Calculated properties

formula & space group & case & functional & remark & result & expt. \\
\hline
AuGaSTe & Fmmm & on the lattice of InGaSTe & DFT-r2SCAN & - & DOS near E$_{F}$ (about ±0.2 eV) 0.967 states/eV per atom & - \\
vanadium(III) bromide (VBr$_{3}$) & - & 2D sheet, ε$_{biax}$ = +0.5% in plane & DFT-PBE & - & net magnetization 0.5 Bohr magnetons per atom & - \\
15R-silicon carbide & - & (0001)-plane biaxial strain: -0.5% & DFT-r2SCAN & - & wavenumber of the lowest-lying optical phonon at the Brillouin zone centre (negative if imaginary) 170.5 cm-1; average electronic part of the relative permittivity 6.591; isotropically averaged refractive index n(λ → ∞) 2.567; birefringence Δn (n$_{e}$ − n$_{o}$) 0.051 & SiC (15-layer polytype, R3m): size of the birefringence 0.0474 (doped, at 584 nm, interference fringes in a prism); unstrained SiC (15R, R3m): electronic permittivity 6.52 (in the basal plane, 300 K), refractive index 2.6503 (at 589 nm, in the basal plane, prism minimum deflection) \\
InSbSe2Te & R3m & - & PBEsol+D3(BJ) & - & ΔE$_{f}$ -0.3 eV atom⁻¹ & - \\
Sn4SeS7 & - & sheet & rVV10 & - & m$_{e}$* 0.39 m_e & - \\
cubic ZrO2 & Fm-3m & at 2.5 GPa & DFT-PBEsol & - & mean atomic volume 11 Å3/atom & ZrO2 (Fm-3m) at ambient pressure: volume 11.34 Å³/atom (diffraction) \\
potassium tantalate (KTaO$_{3}$) & Pm$\bar{3}$m & uniaxial strain ε = +1.5% along [110] & HSE06@PBE & - & computed lowest direct bandgap 4.469 eV & unstrained KTaO3 (Pm-3m): smallest direct gap 4.15 eV (295 K, spectroscopic ellipsometry) \\
HfSr$_{2}$SiO$_{6}$ & P4/mmm & at 5 GPa & BLYP & - & m$_{e}$* 0.41 m_e & - \\
CsBiF4 & R-3m & +2.25% shear strain between [0001] and [1-100] & HSE06@PBE & - & computed band gap E$_{g}$ 6.0 eV & - \\
NbRuO$_{4}$ & Cmmm & uniaxial strain ε = -0.8% along [100] & DFT-PBE & - & net magnetization 0.2 Bohr magnetons per atom & - \\
Hg$_{8}$PdV$_{3}$ & P4/mmm & - & DFT-PBE & - & spin polarization near the Fermi level 32.60 %; largest local magnetic moment (spin contribution) 2.793 μ_B & - \\
MgCdZn2O4 & Amm2 & -2.4% biaxial strain in the (001) plane & DFT-PBE & doubtful & static relative permittivity 10 & - \\